MACE-MPA-0 (machine-learned potential) predicts that cubic titanium cobalt boride TiCo3B (Pm-3m, No. 221) (using the ZrCo3B cell parameters) (remark: without LO-TO splitting) has a maximum zone-center phonon frequency (no LO-TO splitting) of 623 cm^-1.
PET-OMAD-S (machine-learned potential) gives rhombohedral potassium lutetium sulfide KLuS2 (R-3m, No. 166) (remark: without LO-TO splitting) a maximum zone-center phonon frequency (no LO-TO splitting) of 245 cm^-1. Experimentally, it has a highest zone-centre phonon of 287 cm⁻¹ (single crystal, 300 K, Raman).
hybrid DFT (HSE06) gives cubic CaYCu4 intermetallic (F-43m, No. 216) (remark: without LO-TO splitting) a maximum zone-center phonon frequency (no LO-TO splitting) of 209 cm^-1.
r2SCAN+D3(BJ) predicts that hexagonal HfSSe (P63mc, No. 186) (remark: without LO-TO splitting) has a maximum zone-center phonon frequency (no LO-TO splitting) of 316 cm^-1.
hybrid DFT (HSE06) predicts that tetragonal SrAlLaIn intermetallic (P4mm, No. 99) (remark: without LO-TO splitting) has a maximum zone-center phonon frequency (no LO-TO splitting) of 185 cm^-1.
PBEsol+D3 gives cubic CdTe (uniaxial strain ∥ [110]: +1.6%, transverse dimensions constant) (remark: without LO-TO splitting) a maximum zone-center phonon frequency (no LO-TO splitting) of 156 cm^-1. Experiment gives unstrained CdTe (F-43m) a highest zone-centre phonon of 141 cm⁻¹ (Raman scattering).
DFT (PBEsol) gives LaCuZn2Al (Imm2) (remark: without LO-TO splitting) a maximum zone-center phonon frequency (no LO-TO splitting) of 266 cm^-1.
HISS+SOC predicts that orthorhombic beryllium cadmium selenide BeCdSe2 (Pmn21, No. 31) (remark: without LO-TO splitting) has a maximum zone-center phonon frequency (no LO-TO splitting) of 529 cm^-1.
DFT (r2SCAN) predicts that tetragonal magnesium gold gallium sulfide Mg2AuGaS4 (I-42m, No. 121) (remark: without LO-TO splitting) has a maximum zone-center phonon frequency (no LO-TO splitting) of 359 cm^-1.
SevenNet-l3i5+D3(BJ) (machine-learned potential) predicts that γ-GaSe (remark: without LO-TO splitting) has a maximum zone-center phonon frequency (no LO-TO splitting) of 286 cm^-1. Experiment gives it a highest zone-centre phonon of 307.4 cm⁻¹ (γ, single crystal, 298 K, A1 mode, Raman scattering).
hybrid DFT (HSE06) predicts that orthorhombic RuPtRhAl3 intermetallic (Amm2, No. 38) (remark: without LO-TO splitting) has a maximum zone-center phonon frequency (no LO-TO splitting) of 376 cm^-1.
SOGGA gives rhombohedral ordered Mg0.5Cd0.5O (R3m, No. 160) (under an applied pressure of 8 GPa) (remark: without LO-TO splitting) a maximum zone-center phonon frequency (no LO-TO splitting) of 621 cm^-1.
DFT (r2SCAN) gives hexagonal zinc oxide ZnO (P63mc, No. 186) (ε_biax = -1% in the (11-20) plane) (remark: without LO-TO splitting) a maximum zone-center phonon frequency (no LO-TO splitting) of 568 cm^-1.
DFT (PBEsol) gives hexagonal CaCu2Ga3 intermetallic (P6/mmm, No. 191) (remark: without LO-TO splitting) a maximum zone-center phonon frequency (no LO-TO splitting) of 260 cm^-1.
hybrid DFT (HSE06) gives Ag2Al (Cmmm) (remark: without LO-TO splitting) a maximum zone-center phonon frequency (no LO-TO splitting) of 231 cm^-1.
DFT (PBEsol) gives CoSi (Pnma) (remark: without LO-TO splitting) a maximum zone-center phonon frequency (no LO-TO splitting) of 466 cm^-1. Experimentally, CoSi (B20 cubic, P213) has a highest zone-centre phonon of 423.4 cm⁻¹ (single crystal, 40 K, inelastic neutron scattering).